{"formula": "monoclinic hafnium molybdenum tungsten oxide (Hf2MoWO10)", "sg": "Cm, No. 8", "xc": "r2SCAN", "remark": "doubtful: the average over energy may be far from the value at the Fermi level itself, and can even change the other way", "density of states within about 0.4 eV of the Fermi level [states/eV per atom]": 0.015}
{"formula": "Ga6Te3Se2S", "case": "sheet", "xc": "r2SCAN+rVV10", "remark": "doubtful", "ionization potential [eV]": 5.3}
{"formula": "Hf2ZrSi3N8", "sg": "P1", "xc": "r2SCAN", "remark": "doubtful: it includes the strain energy of another functional's geometry", "energy of mixing from Hf3Si3N8 and Zr3Si3N8 in the R3 structure [meV/atom]": 0.334}
{"formula": "CuPt-ordered AlGaAs2", "sg": "R3m", "case": "(11-20) surface, 8.1 Å film", "xc": "HSE06@PBE", "calculated smallest direct gap [eV]": 2.009}
{"formula": "B1 AlN", "case": "(1 1 0) facet, film thickness 5.7 Å", "expt.": "AlN (F-43m): smallest direct gap 5.93 eV (film, spectroscopic ellipsometry)", "xc": "SCAN", "calculated smallest direct gap [eV]": 1.215}
{"formula": "IrPtAu2", "sg": "P-6m2", "case": "(11-20) surface, 6.9 Å film", "xc": "LDA", "density of states within about 0.2 eV of the Fermi level [states/eV per atom]": 0.992}
{"formula": "trigonal Ti-Cu-Al compound TiCuAl3", "sg": "P3m1, No. 156", "case": "(11-20) facet, film thickness 4.2 Å", "xc": "PBE", "density of states within about 0.2 eV of the Fermi level [states/eV per atom]": 0.751}
{"formula": "monoclinic hafnium titanium sulfide (HfTiS4)", "sg": "Pc, No. 7", "case": "(0 1 0) facet, film thickness 18.6 Å", "xc": "revPBE", "ionization potential [eV]": 5.8}